Computed values

crystal & space group & system & observed & theory & remark & result \\
\hline
RbIO$_{2}$F$_{2}$ (rubidium difluoroiodate) & No. 29 & - & - & hybrid DFT (HSE06) & - & calculated widest gap near the Fermi level 5.986 eV; calculated gap between filled and empty levels 5.986 eV \\
RhPd$_{2}$Cu$_{5}$ (1 0 0) surface & No. 139 & slab thickness = 5.7 Å & - & DFT (r2SCAN) & - & mean distance to the nearest neighbour 2.511 Å; distance between the film's outermost nuclei 3.992 Å; shortest distance between two atoms 2.471 Å \\
CrPd$_{5}$Te & No. 123 & point defect P$_{Te}$, 1 in every 4 substituted & - & DFT (PBEsol) & not the ground state & substitution energy -0.53 eV \\
NbSi$_{4}$C$_{5}$ & No. 160 & neutral point defect Si$_{Nb}$, supercell of 40 atoms & - & DFT (PBEsol) & - & density of states within about 0.4 eV of the Fermi level 0.168 states/eV per atom \\
Ca$_{2}$CuO$_{3}$ (dicalcium cuprate) & No. 71 & (1 0 0) slab, slab thickness = 9.7 Å & - & HSEsol & - & work function 3.07 eV \\
LaCoN$_{3}$ (0 1 0) surface & No. 12 & slab thickness = 8.0 Å & - & hybrid DFT (HSE06) & - & calculated smallest direct gap 1.328 eV \\
Zr2NiCu & P21/m & (100) surface, 9.9 Å film & - & DFT (r2SCAN) & - & mean distance to the nearest neighbour 2.558 Å; distance between the film's outermost nuclei 8.014 Å; shortest distance between two atoms 2.482 Å \\
CaY$_{2}$Se$_{4}$ (1 1 0) surface & No. 74 & slab thickness = 11.6 Å & - & DFT (PBEsol) & - & ionization energy 5.26 eV \\
barium lanthanum ruthenium oxide (Ba₂LaRuO₆) & R-3, #148 & - & Ba2LaRuO6 (P-1): ordered moment 1.96 μB (powder, for Ru, neutron diffraction) & HISS & not the ground state & calculated widest gap near the Fermi level 3.266 eV; calculated gap between filled and empty levels 3.266 eV; largest spin moment on one atom 2.014 μB \\
Na$_{2}$Li$_{2}$IrO$_{4}$ (0 0 1) surface & No. 12 & slab thickness = 12.0 Å & - & r2SCAN+rVV10 & - & work function 2.61 eV \\
Ti$_{2}$S$_{3}$ (titanium sesquisulfide) & No. 148 & point defect Ru$_{Ti}$ (site 2 of 3), 1 in every 12 substituted & - & r2SCAN+rVV10 & - & density of states within about 0.4 eV of the Fermi level 0.565 states/eV per atom \\
Sr2Ag3Zn & Fmmm & Ga substituting for Zn, 1 in 6 & - & DFT (r2SCAN) & - & substitution energy -0.23 eV \\
Y$_{2}$RuFeSi$_{2}$ & No. 115 & point defect Ge$_{Si}$, 1 in every 8 substituted & - & hybrid DFT (HSE06) & - & substitution energy 0.36 eV \\
Sc$_{3}$Rh$_{2}$Pt & No. 123 & point defect Ti$_{Sc}$ (next to 4 Pt and 4 Rh), doped with 16.7% titanium & - & DFT (r2SCAN) & doubtful: the k-mesh, or the interpolation on it, may be too coarse & lattice constant a 3.250 Å; lattice constant c 9.454 Å \\
tetragonal gadolinium orthoniobate (0 0 1) surface & - & slab thickness = 11.0 Å & - & HSEsol & - & ionization energy 8.25 eV \\
Ta3CSe3 & - & neutral Se-on-C antisite in a sheet, 28-atom cell, from the pure elements & - & BEEF-vdW & doubtful: it includes the strain energy of another functional's geometry & defect formation energy 2.96 eV \\